{"compound": "AcInF6", "space_group": "R-3m, #166", "system": "at 8 GPa", "method": "DFT-PBEsol", "static permittivity": 15.5}
{"compound": "SrBiBS4", "space_group": "C2/m, #12", "system": "-2.4% biaxial strain in the (100) plane", "method": "DFT (r2SCAN)", "remark": "without LO-TO splitting", "top optical phonon [cm⁻¹]": 918}
{"compound": "CsCl-type LiAu", "space_group": "Pm-3m", "system": "1 + 1 superlattice", "method": "vdW-DF2", "density of states within about 0.4 eV of the Fermi level [states/eV per atom]": 0.225}
{"compound": "Zr3Te", "space_group": "Pm-3n, #223", "method": "hybrid DFT (HSE06)", "calculated band gap [eV]": 0.00}
{"compound": "GeSi2", "space_group": "P3m1, #156", "system": "+2.4% uniaxial strain along [0001]", "method": "PET-OMat-S (machine-learned potential)", "energy relative to the unstrained cell [meV/atom]": 6.018, "uniaxial stress, positive in tension [GPa]": 3.700}
{"compound": "ordered Ba2CuAs0.5P0.5", "space_group": "P2/m, #10", "method": "DFT-PBEsol", "remark": "doubtful", "mean electronic relative permittivity": 12.69, "mean lattice thermal conductivity at 300 K [W/(m K)]": 1.144, "mean lattice thermal conductivity at 300 K with a single isotope of each element [W/(m K)]": 1.146, "long-wavelength refractive index (mean over directions)": 3.562}
{"compound": "D019 MoRh3", "space_group": "P63/mmc, #194", "method": "PET-OMat-S (machine-learned potential)", "volume [Å³ per atom]": 14.3, "experimental value": "volume 14.02 Å³/atom (diffraction)"}
{"compound": "MgPdAu6", "space_group": "I4/mmm, #139", "method": "TM", "energy of formation [eV per atom]": -0.23}
{"compound": "PdSnTe", "space_group": "F-43m, #216", "method": "AM05", "elastic constant C44 [GPa]": 19.18, "Poisson's ratio (Hill average)": 0.371, "longitudinal speed of sound in a polycrystal [km/s]": 3.830, "transverse speed of sound in a polycrystal [km/s]": 1.734, "elastic Debye temperature [K]": 201.1}
{"compound": "BaMoO4 (barium molybdate(VI))", "space_group": "Cmcm, #63", "method": "DFT (LDA)", "elastic Debye temperature [K]": 227.7, "experimental value": "BaMoO4 (I41/a): Debye temperature 295 K (calorimetric, relaxation calorimetry at very low temperatures)"}
{"compound": "Zr2CN", "space_group": "Pmmn, #59", "method": "DFT (LDA)", "energy of formation [eV per atom]": -1.61}
{"compound": "CaF2-type platinum dialuminide", "method": "TPSS", "density of states within about 0.2 eV of the Fermi level [states/eV per atom]": 0.392, "mean Fermi velocity [10⁵ m/s]": 10.04}
{"compound": "IBr (iodine(I) bromide)", "space_group": "P21/c, #14", "method": "HSE06+D3(BJ)", "remark": "doubtful: it relaxed to a cell whose proportions differ from the given one's by over 8%", "calculated smallest direct gap [eV]": 2.760}
{"compound": "ZnInSn", "space_group": "P4/nmm, #129", "system": "on the lattice of ZnInGa", "method": "hybrid DFT (HSE06)", "calculated band gap [eV]": 0.00}
{"compound": "CuInGa4Te8", "space_group": "P-42m, #111", "method": "DFT-PBEsol", "bulk modulus [GPa]": 35}
{"compound": "cubic perovskite CsCaBr3", "space_group": "Pm-3m", "system": "+1% uniaxial strain along [001]", "method": "DFT (r2SCAN)", "volume [Å³ per atom]": 37.5}